Calculated properties

Crystal	Symmetry	Theory	v_L [km/s]	S-wave velocity V_S [km/s]	T_Debye [K]	experimental value
shandite-type Co₃Sn₂S₂	-	revPBE+D3	5.38	3.10	415	-
galena (PbS)	Fm-3m	MS2	3.67	2.05	221	longitudinal speed of sound = 3460 m/s (NaCl type), transverse speed of sound = 1900 m/s (300 K, ultrasonic pulse-echo), Debye temperature = 225 K (cubic NaCl, calorimetric, three-dimensional Debye fit, 50 K to room temperature)
tetradymite-type Sb₂Te₂Se	-	optB86b-vdW	3.18	1.87	190	-
LaCoGe₃	I4mm	rVV10	4.64	2.62	322	-
B1 potassium iodide	-	optB88-vdW	2.68	1.48	131	longitudinal speed of sound = 2.536 km/s (rock salt, single crystal, 295 K, Hill average of single-crystal constants, ultrasonic pulse), transverse speed of sound = 1.387 km/s (rock salt, single crystal, 298 K, Hill average of single-crystal constants, ultrasonic pulse), Debye temperature = 132 K (limit as T approaches 0 K)
type-I clathrate Ba₄Cu₃Ge₂₀	-	BLYP	3.62	1.90	216	Debye temperature = 283 K (clathrate, X-ray powder diffraction)
zirconium silicon sulfide	P4/nmm	rev-vdW-DF2	7.24	4.36	557	-
NaTl-type LiIn	-	revPBE+D3	3.40	1.67	189	-
chalcopyrite ZnSnAs2	I-42d	DFT-PBE	4.22	2.41	265	transverse speed of sound = 2.49 km/s, Debye temperature = 271 K (chalcopyrite)
zinc-blende aluminium arsenide	F-43m	revTPSS	5.83	3.34	386	longitudinal speed of sound = 5.7 km/s (approximate, derived from GaAs/AlAs superlattice line frequencies with elastic model, along growth axis, Raman folded acoustic phonons), Debye temperature = 417 K (sphalerite)
pyrite ferrous disulfide	-	revPBE+D3	8.49	5.40	755	longitudinal speed of sound = 7.9 km/s (pyrite, mean value for mineral), transverse speed of sound = 5.05 km/s (pyrite), Debye temperature = 630 K (cubic, calorimetric)
chalcopyrite ZnGeAs2	I-42d	AM05	4.76	2.77	321	transverse speed of sound = 2.73 km/s, Debye temperature = 263 K (from elastic constants)
zinc-blende gallium(III) antimonide	-	vdW-DF3-opt2	3.98	2.32	246	longitudinal speed of sound = 4.3 km/s, transverse speed of sound = 2.52 km/s, Debye temperature = 266 K
rock-salt KCl	Fm-3m	rev-vdW-DF2	4.06	2.29	232	longitudinal speed of sound = 3.92 km/s (298 K), transverse speed of sound = 2.178 km/s (NaCl structure, polycrystal, derived from elastic constants and density, VRH average), Debye temperature = 233 K (calorimetric, near 0 K, from T^3 law)
Ti₂AlC MAX phase	P6₃/mmc	AM05	8.66	5.43	746	longitudinal speed of sound = 8.53 km/s (by ultrasonic pulse echo, on a polycrystal), transverse speed of sound = 5.298 km/s (polycrystal, ultrasonic speeds of sound), Debye temperature = 732 K (polycrystal, from elastic constants, ultrasonic speeds of sound)
elemental bismuth-I	-	r2SCAN+D4	2.35	1.28	122	longitudinal speed of sound = 2.18 km/s (polycrystal, 293 K), transverse speed of sound = 1.1 km/s (polycrystal, 293 K), Debye temperature = 119 K (0 K)
L21 Ni₂ZrSn	-	optB88-vdW	4.91	2.27	300	Debye temperature = 318 K (Heusler)
rock-salt NaCl	Fm-3m	revPBE+D3	4.67	2.73	317	longitudinal speed of sound = 4.51 km/s (halite), transverse speed of sound = 2.63 km/s (halite, isotropic polycrystalline average), Debye temperature = 281 K (rock salt)
LaOs₄Sb₁₂	Im-3	vdW-DF-cx	4.38	2.42	276	Debye temperature = 270 K (single crystal, calorimetric, relaxation calorimetry)
ZnWO4	P2/c	DFT-PBEsol	5.37	2.62	391	-
fluorite-type AuIn₂	-	DFT (LDA)	3.20	1.47	174	Debye temperature = 187 K (CaF2 type, calorimetric, from 1.4-4.2 K heat capacity, low-temperature calorimetry)
chalcopyrite copper indium disulfide	-	optB86b-vdW	4.65	2.27	270	Debye temperature = 273 K (calorimetric, low-temperature heat capacity)
zinc-blende boron monophosphide	-	revTPSS	11.3	7.39	1061	Debye temperature = 985 K
zinc-blende indium monoarsenide	-	r2SCAN+D3	4.19	2.28	246	longitudinal speed of sound = 4.28 km/s, transverse speed of sound = 2.35 km/s, Debye temperature = 249 K (sphalerite)
wurtzite beryllium monoxide	-	AM05	11.8	7.15	1234	longitudinal speed of sound = 11.5 km/s (ceramic, sample density 2.84 g/cm3, not fully dense), transverse speed of sound = 7.41 km/s (298 K), Debye temperature = 1173 K
Nb3Ir	Pm-3n	vdW-DF-cx	5.72	3.04	390	Debye temperature = 377 K (calorimetric, specific heat)
zinc-blende carborundum	-	LAK	12.5	8.12	1205	longitudinal speed of sound = 11.2 km/s (cubic), Debye temperature = 1200 K (3C, 300 K); SiC (phase not stated): transverse speed of sound = 7.2 km/s (ceramic, armour-grade tile, density 3.155 g/cm3, ultrasonic)
Nb₂AlC MAX phase	P6₃/mmc	rVV10	7.17	4.22	565	longitudinal speed of sound = 7.12 km/s (by ultrasonic pulse echo, on a polycrystal), transverse speed of sound = 4.31 km/s (by ultrasonic pulse echo, on a polycrystal), Debye temperature = 577 K (211 MAX phase, from elastic constants)
Cd₂Re₂O₇	Fd-3m	RPBE	5.48	2.95	418	Debye temperature = 458 K
Ni₂NbSn	Fm-3m	DFT (LDA)	5.18	2.07	277	Debye temperature = 206 K (Heusler)
trinickel tellurate	R3	PBE+U	6.42	3.47	518	-
bcc elemental tantalum	-	AM05	4.19	2.00	257	longitudinal speed of sound = 4.19 km/s (polycrystal, ambient reference value in a shock-compression study), transverse speed of sound = 2036 m/s (293 K), Debye temperature = 240 K (bcc)